KBiZr2O6 (space group No. 12); r2SCAN+D3(BJ); effective mass of electrons: 1.40 mₑ
AgSb2Au (space group No. 65); MS2; calculated E_gap: 0.00 eV
Zn5Ga (space group No. 187), uniaxially strained by -4.5% along [1-100]; r2SCAN meta-GGA (remark: doubtful: the k-mesh, or the interpolation on it, may be too coarse); density of electronic states g(E) within roughly 0.2 eV on either side of the Fermi level: 0.232 states/eV per atom
Y2Ga2AlInN6 (space group No. 1), P1-type order, 43% pairs of dissimilar atoms; r2SCAN+D3(BJ)-ATM; relative energy taking the P1 atomic ordering with 71% unlike-species pairs as zero: 0.639 meV atom⁻¹
Tl2Al2SSe3 (space group No. 156); PBEsol+D3; effective mass of electrons: 0.09 mₑ
CaCo2Ge2 (space group No. 139); DFT-LDA; density of electronic states g(E) within roughly 0.2 eV on either side of the Fermi level: 0.448 states/eV per atom
beta′-ZnAg (space group No. 221); DFT (PBE); atomic volume: 16.1 Å^3/atom [lab value: volume 15.72 Å³/atom (diffraction)]
MgZnSi4O10 (space group Amm2); DFT (PBE); atomic volume: 9.8 Å^3/atom
carbon (space group No. 227); r2SCAN meta-GGA (remark: without LO-TO splitting); highest-frequency Γ mode without LO–TO splitting: 1323 1/cm [lab value: highest zone-centre phonon 1332 cm⁻¹ (diamond, single crystal, T2g, Raman)]
InAlPAs (space group No. 160); DFT (PBEsol) (remark: without LO-TO splitting); highest-frequency Γ mode without LO–TO splitting: 377 1/cm
SnGe7 (space group No. 38); r2SCAN meta-GGA; heat of formation: 0.04 eV atom⁻¹
SnGe (space group P3m1); DFT (PBEsol); elastic stiffness constant C44: 22.90 GPa; VRH Poisson's ratio: 0.292; empirical Vickers hardness estimate: 3.651 GPa; longitudinal sound velocity v_l (polycrystalline): 3.855 km/s; transverse elastic wave velocity in the polycrystal: 2.088 km/s; elastic-constant Debye temperature T_D: 226.7 K